First-principles data

According to BLYP, Ga<sub>3</sub>SmK<sub>3</sub>B<sub>12</sub>S<sub>12</sub>I [No. 182] has a volume of 22.6 Å³/atom. In the lab, it shows a volume of 21.05 Å³/atom (293 K, diffraction).
At the OFR2 level, β-Mo<sub>2</sub>N shows a volume of 11.8 Å³/atom. Experimentally, it has a volume of 11.76 Å³/atom (diffraction).
At the SCAN level, Cs2SnP2Se6 [P21/c] shows a volume of 34.1 Å³/atom. Experiment gives Cs2SnP2Se6 (P21/c) a volume of 32.97 Å³/atom (293 K, diffraction).
According to RPBE, B19 TiPd [Pmma] has a volume of 16.1 Å³/atom. In experiments on TiPd (Pm-3m), the volume is 16.08 Å³/atom (diffraction).
According to BLYP, In<sub>3</sub>Ce [No. 221] has a volume of 28.5 Å³/atom. In the lab, In3Ce (Pm-3m) shows a volume of 25.80 Å³/atom (diffraction).
According to r2SCANh, antigorite m = 17 (Mg<sub>48</sub>Si<sub>34</sub>O<sub>147</sub>H<sub>62</sub>) has a volume of 10.0 Å³/atom.
According to rev-vdW-DF2, Zn<sub>2</sub>MoO<sub>7</sub>Se [No. 4] has a volume of 14.1 Å³/atom. When Zn2MoO7Se (P21) is measured, the volume is 13.87 Å³/atom (293 K, diffraction).
According to HSE06 hybrid DFT, L12 YPt3 [Pm-3m] has a volume of 17.1 Å³/atom. As measured, YPt3 (Pm-3m) has a volume of 16.84 Å³/atom (diffraction).
According to rev-vdW-DF2, HgCs<sub>2</sub>Se<sub>2</sub> [No. 55] has a volume of 40.4 Å³/atom. When HgCs2Se2 (Pbam) is measured, the volume is 39.83 Å³/atom (100 K, diffraction).
At the DFT (PBE) level, Pb7Bi4Se13 [C2/m] shows a volume of 30.4 Å³/atom. Experimentally, it has a volume of 28.43 Å³/atom (100 K, diffraction).
According to HSE06+D3, Sn<sub>3</sub>HgCs<sub>2</sub>S<sub>8</sub> [No. 19] has a volume of 29.0 Å³/atom. Experimentally, Sn3HgCs2S8 (P212121) has a volume of 30.25 Å³/atom (293 K, diffraction).
According to BEEF-vdW, tetragonal Na3PS4 [P-421c] has a volume of 21.9 Å³/atom. Experimentally, Na3PS4 (P-421c) has a volume of 21.44 Å³/atom (300 K, diffraction).
At the RPBE level, rhombohedral BiI<sub>3</sub> (remark: it relaxed far from the starting structure) shows a volume of 61.5 Å³/atom. As measured, BiI3 (R-3) has a volume of 42.23 Å³/atom (diffraction).
At the vdW-DF-cx level, K4Nb2S11 [Pca21] shows a volume of 25.5 Å³/atom. In the lab, it shows a volume of 25.87 Å³/atom (293 K, diffraction).
At the PET-MAD (a learned potential that was trained on r2SCAN), at its own relaxed structure and not DFT's level, cubic HgF<sub>2</sub> shows a volume of 14.2 Å³/atom. When it is measured, the volume is 14.17 Å³/atom (diffraction).
At the PET-OMATPES (a learned potential that was trained on r2SCAN), at its own relaxed structure and not DFT's level, tetragonal BaC2 [I4/mmm] shows a volume of 23.0 Å³/atom.
At the DFT (PBEsol) level, CuBaSF [No. 129] shows a volume of 18.2 Å³/atom.
At the rVV10 level, rocksalt CdO shows a volume of 13.7 Å³/atom. As measured, CdO (Fm-3m) has a volume of 12.95 Å³/atom (diffraction).
According to LAK, Fe2MnGa [Fm-3m] has a volume of 14.2 Å³/atom.
According to optB86b-vdW, AgCs<sub>2</sub>F<sub>4</sub> [No. 64] has a volume of 21.0 Å³/atom. Experiment gives AgCs2F4 (I4/mmm) a volume of 21.27 Å³/atom (diffraction).
At the r2SCAN+rVV10, at 300 K with vibrations level, rocksalt EuTe [No. 225] shows a volume of 34.9 Å³/atom. Experiment gives it a volume of 35.68 Å³/atom (diffraction).
At the r2SCAN+D4 level, smithsonite (ZnCO<sub>3</sub>) [No. 167] shows a volume of 9.2 Å³/atom. As measured, it has a volume of 9.39 Å³/atom (diffraction).
At the DFT-LDA level, BiAgP<sub>2</sub>S<sub>6</sub> [No. 2] shows a volume of 20.7 Å³/atom. In the lab, it shows a volume of 21.67 Å³/atom (293 K, diffraction).
According to LAK, CeB<sub>4</sub> [No. 127] has a volume of 10.8 Å³/atom. Experiment gives CeB4 (P4/mbm) a volume of 10.62 Å³/atom (diffraction).